Compound & Symmetry & Case & Functional & Remark & Result & experiment \\
\hline
ZrNbMoCu & F-43m & - & HSE06 & - & volume 16.9 Å³/atom & - \\
CsK4H5 & C2/m & - & r2SCAN & - & mean distance from K to its 6 nearest neighbours 2.872 Å & - \\
LiMnO2 & P2/c & - & PBEsol & - & mean distance from the Li site to its 6 nearest neighbours 2.139 Å & - \\
AgCu$_{2}$PS$_{4}$ & I-42m & - & HSE06 & - & formation energy -0.37 eV/atom & - \\
Cs3AuC4N4 & R3c & - & r2SCAN & - & lowest optical phonon at the zone centre (negative if imaginary) 14.82 cm⁻¹; mean electronic relative permittivity 2.570; long-wavelength refractive index (mean over directions) 1.603; birefringence (extraordinary less ordinary index) -0.002 & - \\
Bi3O4Cl & P4/mmm & - & CAM-B3LYP & - & calculated smallest direct gap 5.321 eV & - \\
La5YCl6 & Cm & - & rVV10 & - & mean distance from Y to its 3 nearest neighbours 2.709 Å; mean distance from La to its 3 nearest neighbours 2.951 Å & - \\
RbCO$_{3}$ & R-3c & (11-20)-plane biaxial strain: -2.4% & LDA & doubtful: the average over energy may be far from the value at the Fermi level itself, and can even change the other way & density of states within about 0.2 eV of the Fermi level 1.097 states/eV per atom & - \\
In$_{3}$Ga & Pm-3m & - & PET-OMat-S (machine-learned potential) & - & volume 25.2 Å³/atom & - \\
Ga$_{4}$P$_{3}$N & Pm-3m & - & r2SCAN & - & volume 15.1 Å³/atom & - \\
HfW$_{2}$TiO$_{8}$ & Imm2 & lattice parameters set to HfZr$_{2}$TiO$_{8}$ values & LDA & - & density of states within about 0.4 eV of the Fermi level 0.592 states/eV per atom; largest spin moment on one atom 0.000 μB & - \\
SiGe$_{2}$ & P-3m1 & - & PBEsol & - & volume 21.8 Å³/atom & - \\
Mg2Hg4Se5S & Cm & - & HSE06 & - & highest zone-centre vibration of the computed cell 325.1 cm⁻¹; energy of mixing from MgHg2S3 and MgHg2Se3 in the Imm2 structure -2.829 meV/atom & - \\
La$_{4}$Ni$_{2}$Zn$_{2}$BC & I4/mmm & - & HSE06 & - & lowest optical phonon at the zone centre (negative if imaginary) 13.66 cm⁻¹ & - \\
SnGeS$_{4}$ & I-4 & - & PET-OMAD-S (machine-learned potential) & - & lowest optical phonon at the zone centre (negative if imaginary) 76.35 cm⁻¹ & - \\
Ti2RuPtGa2 & P-6m2 & - & LDA & - & formation energy -0.70 eV/atom & - \\
La$_{4}$NiGa$_{3}$ & Pmm2 & - & HSE06 & - & calculated band gap 0.00 eV & - \\
CdS & R3m & - & r2SCAN & - & volume 25.4 Å³/atom & CdS (F-43m): volume = 24.81 Å³/atom (diffraction) \\
Pd$_{7}$Cd & Fm-3m & +2.4% strain applied along the [110] axis & GFN1-xTB (tight binding) & - & volume 16.0 Å³/atom & - \\
Pb$_{4}$SnTe$_{5}$ & R-3m & - & MACE-MPA-0 (machine-learned potential) & without LO-TO splitting & highest zone-center phonon frequency 139 cm-1 & - \\
Hf$_{2}$Si & I4/mcm & (001)-plane biaxial strain: +1.2% & PET-OMAD-S (machine-learned potential) & - & energy relative to the unstrained cell 3.896 meV/atom; mean in-plane stress, positive in tension 2.806 GPa & - \\
LaAg$_{3}$Ga & Cm & - & PBEsol & - & longitudinal speed of sound in a polycrystal 3.367 km/s; transverse speed of sound in a polycrystal 1.269 km/s; elastic Debye temperature 156.5 K & - \\
MgCdSc$_{8}$Zr$_{2}$ & I4/mmm & - & r2SCAN & without LO-TO splitting & highest zone-center phonon frequency 266 cm-1 & - \\
CN & Pnnm & -0.5% uniaxial strain along [010] & HSE06 & - & calculated band gap 5.37 eV & - \\